First-principles data

We ran HSE06+D3 on SiSe2 (C2/m, #12) and found that its calculated widest gap near the Fermi level is 2.963 eV and its calculated gap between filled and empty levels is 2.963 eV. When SiSe2 (phase not stated) is measured, the band gap is 2.4 eV.
We ran RS-DDH on a substitutional zinc impurity at the scandium site in monoclinic wolframite ScNbO4 (1 out of 8) and found that its calculated widest gap near the Fermi level is 4.849 eV, its calculated gap between filled and empty levels is 0.000 eV, its net spin moment of the cell is 1 μB and its largest spin moment on one atom is 0.094 μB. In the lab, ScNbO4 (P2/c) shows an optical gap of 4.8 eV (from a fit with excitons, not a Tauc plot, at room temperature, by diffuse reflectance, on a powder).
We ran RS-DDH on a substitutional vanadium impurity at the tungsten site in WMoSe2Te2 (P-3m1, #164) (1 out of 6) and found that its calculated widest gap near the Fermi level is 0.430 eV and its calculated gap between filled and empty levels is 0.000 eV.
We ran DD-r²SCANH on a neutral Br vacancy (next to 1 Sc) in KNa2ScBr6 (R3) (40-atom cell) and found that its calculated widest gap near the Fermi level is 4.059 eV, its calculated gap between filled and empty levels is 1.891 eV, its net spin moment of the cell is 1 μB and its largest spin moment on one atom is 0.815 μB.